{"compound": "monoclinic ReTl2Br6", "space_group": "C2/m", "system": "2D form, 2 layers", "method": "DFT (LDA)", "remark": "not the ground state", "electron affinity [eV]": 5.28}
{"compound": "Ca2Pd3AuAl4", "space_group": "P-4m2", "system": "Na substituting for Ca, 1 in 8", "method": "TM", "remark": "doubtful: it includes the strain energy of another functional's geometry", "substitution energy [eV]": 1.55}
{"compound": "tetragonal Ni5Fe", "space_group": "P4/mmm", "system": "(110)-oriented surface, 6.9 Å film", "method": "SOGGA", "work function [eV]": 4.77}
{"compound": "tetragonal Al4CuNiCo2", "space_group": "P4/mmm", "system": "neutral missing Ni atom, 32-atom cell", "method": "BEEF-vdW", "density of states within about 0.4 eV of the Fermi level [states/eV per atom]": 0.484, "spin polarisation near the Fermi level [%]": -7.68, "largest spin moment on one atom [μB]": 0.583}
{"compound": "Sc4Cu2ZnAl", "space_group": "R-3m", "method": "DFT-PBEsol", "formation energy [eV per atom]": -0.33}
{"compound": "hexagonal Ca3SeC3", "space_group": "P-6m2", "system": "(11-20)-oriented surface, 10.1 Å film", "method": "WC", "electron affinity [eV]": 2.63}
{"compound": "monoclinic CoZrScGe2", "space_group": "C2/m", "method": "r2SCAN+rVV10", "density of states within about 0.4 eV of the Fermi level [states/eV per atom]": 0.551}
{"compound": "orthorhombic MoWS2Se2", "space_group": "Pmm2", "method": "DFT-r2SCAN", "computed widest gap near the Fermi level [eV]": 0.748, "computed gap between filled and empty levels [eV]": 0.748, "experiment": "MoWS2Se2 (alloy, P63/mmc): optical gap 1.74 eV (nanostructure, UV-Vis absorbance)"}